First-principles data

1. K3Ag2AuCl6 [C2/m]: rev-vdW-DF2 volume 36.9 Å³ per atom
2. MoTa2 [P4/mmm, No. 123]: SevenNet-l3i5 (machine-learned potential) volume 17.4 Å³ per atom
3. Ca2CdSO6 [R-3]: r2SCAN+D3(BJ)-ATM volume 11.0 Å³ per atom
4. D023 InPd3: PET-MAD-S 1.6 (machine-learned potential) volume 16.0 Å³ per atom
5. BGa2InPSb3 [Cm, No. 8], +2% biaxial strain in the (010) plane: PET-OMat-S (machine-learned potential) volume 26.7 Å³ per atom
6. Cd4STe4Zn [R3m, No. 160]: DFT (PBEsol) volume 30.9 Å³ per atom
7. C2GaNiW4 [P-6m2, No. 187]: MACE-MPA-0 (machine-learned potential) volume 12.6 Å³ per atom
8. Al2CNSc6 [Fm-3m, No. 225], -1.2% uniaxial strain along [111]: r2SCAN+rVV10 volume 17.5 Å³ per atom
9. F6NiW [R-3, No. 148]: DFT (PBEsol) volume 12.9 Å³ per atom
10. Pt5Cu [Amm2]: HSE06 hybrid DFT volume 14.8 Å³ per atom
11. Ru2CoAl4 [R-3m], +2% uniaxial strain along [11-20]: PET-OMat-S (machine-learned potential) volume 14.6 Å³ per atom
12. Rb2YH5 [I4mm]: WC volume 30.9 Å³ per atom
13. AlAs2B [P-4m2, No. 115], -0.8% uniaxial strain along [001]: MS2 volume 18.0 Å³ per atom
14. Cd3S4SeZn2 [R3m, No. 160]: r2SCAN meta-GGA volume 23.6 Å³ per atom
15. OSSb [I4/mmm, No. 139], +1% uniaxial strain along [110]: r2SCAN meta-GGA volume 17.6 Å³ per atom
16. CaPd2Zn2 [I4/mmm, No. 139]: PET-OMat-S (machine-learned potential) volume 19.3 Å³ per atom
17. AlAs3Ga3Sb [Pm, No. 6]: rMS-RPBEl volume 24.9 Å³ per atom
18. CdMg2S2Se [R3m]: r2SCAN meta-GGA volume 24.7 Å³ per atom
19. FeRuCuAl3 [I4/mmm]: BEEF-vdW volume 13.0 Å³ per atom
20. NbVAu2 [P4/mmm], +1.5% biaxial strain in the (110) plane: HSE06 hybrid DFT volume 16.4 Å³ per atom
21. Ga3N4Y [I-42m, No. 121]: r2SCAN+D3(BJ) volume 12.7 Å³ per atom
22. O2Sc2Se [P-3m1, No. 164], -1% uniaxial strain along [0001]: DFT (PBEsol) volume 13.9 Å³ per atom
23. Al2As2GaSb [I-4m2, No. 119], +0.75% uniaxial strain along [100]: r2SCAN meta-GGA volume 25.1 Å³ per atom
24. Al3IrPt2 [Cmmm, No. 65]: HSE06 hybrid DFT volume 14.1 Å³ per atom
25. SiSn [P-4m2, No. 115]: r2SCAN meta-GGA volume 27.0 Å³ per atom
26. SSn3Te2 [Cm, No. 8]: BEEF-vdW volume 32.3 Å³ per atom
27. ClK2O6Y [Fm-3m, No. 225]: SCAN+rVV10 volume 11.9 Å³ per atom
28. Au2ZnZr [P4/mmm, No. 123]: r2SCAN meta-GGA volume 17.6 Å³ per atom
29. platinum(II) sulfide [P4_2/mmc, No. 131]: BLYP volume 20.2 Å³ per atom; vs measured: volume 18.36 Å³/atom (diffraction)
30. Zr2VZn [P4/mmm]: DFT (PBEsol) volume 17.7 Å³ per atom
31. Mo3SSe3Te2 [Cm, No. 8]: DFT-LDA volume 21.0 Å³ per atom
32. CaLa2OPt [P4/mmm, No. 123]: DFT (PBEsol) volume 22.1 Å³ per atom